{"formula": "orthorhombic CuTa2O6", "sg": "#65", "xc": "HSE06", "calculated band gap [eV]": 2.91, "measured": "CuTa2O6 (phase not stated): band gap = 2.4 eV"}
{"formula": "LaLuPBi", "sg": "R3m", "xc": "r2SCAN", "energy of formation [eV per atom]": -1.40}
{"formula": "C8H20Cu2I2N4S4", "sg": "P-1", "case": "at 1 GPa", "xc": "MACE-MPA-0+D3(BJ) (machine-learned potential)", "volume [Å³ per atom]": 11.9, "measured": "C8H20Cu2I2N4S4 (P-1) at ambient pressure: volume = 12.75 Å³/atom (296 K, diffraction)"}
{"formula": "hexagonal LaF3", "sg": "#194", "case": "-1% uniaxial strain along [0001]", "xc": "GW (G₀W₀@PBEsol)", "calculated smallest direct gap [eV]": 10.76, "median energy of the optical transitions [eV]": 16.24, "measured": "unstrained LaF3 (P-3c1): band gap = 11.2 eV (at an unstated temperature)"}
{"formula": "monoclinic AlGaO3", "sg": "#15", "xc": "HSE06", "calculated band gap [eV]": 4.94, "measured": "AlGaO3 (alloy, R-3c): band gap = 6.45 eV (film, XPS energy-loss onset)"}
{"formula": "tetragonal La5Cd2Sn", "sg": "#140", "case": "-1.2% biaxial strain in the (001) plane", "xc": "HSE12s", "calculated band gap [eV]": 0.00}
{"formula": "C5H8Te3", "sg": "C2/c", "xc": "rVV10", "volume [Å³ per atom]": 15.0}
{"formula": "rutile NiF2", "xc": "HSE06", "calculated band gap [eV]": 5.99, "measured": "band gap = 9.0 eV"}
{"formula": "orthorhombic Zr3Se", "sg": "#63", "xc": "r2SCAN", "density of states within about 0.2 eV of the Fermi level [states/eV per atom]": 0.542}
{"formula": "rhombohedral Pb5SnZnSe7", "sg": "#160", "xc": "HSE06", "calculated smallest direct gap [eV]": 0.885}
{"formula": "Cs2TiI6 double perovskite", "xc": "r²SCAN+D3(BJ)-ATM", "remark": "without LO-TO splitting", "top optical phonon [cm⁻¹]": 199}
{"formula": "InGa6P7", "sg": "I-4m2", "case": "+2% biaxial strain in the (110) plane, other dimensions held", "xc": "PBEsol", "hole mass (harmonic mean over directions) [m_e]": 0.187, "energy relative to the unstrained cell [meV/atom]": 8.736, "mean in-plane stress, positive in tension [GPa]": 3.409}